First-principles data

DFT-r2SCAN gives Zn9GeS10 (C2221) a volume of 20.0 Å³ per atom. DFT-r2SCAN predicts that orthorhombic Mo2NiPt3 (Pmmn) has a volume of 14.4 Å³ per atom. r2SCAN+rVV10 gives monoclinic Cs3TlW2S8 (Pc) a volume of 31.6 Å³ per atom. r2SCAN+rVV10 gives triclinic CsRbIn2Sb2Te2 (P-1) a volume of 40.1 Å³ per atom. DFT-HSE06 gives triclinic ordered Hf0.5Ti0.5O2 (P-1) a volume of 10.8 Å³ per atom. DFT-r2SCAN gives cubic Hf3TaFe4Sn4 (P-43m) a volume of 19.5 Å³ per atom. DFT-r2SCAN predicts that monoclinic Fe2Al3Si3 (P2_1/c) has a volume of 13.0 Å³ per atom. Experimentally, it has a volume of 13.52 Å³/atom (294 K, diffraction). DFT-r2SCAN predicts that TiMo3C4 (R3m) has a volume of 10.2 Å³ per atom.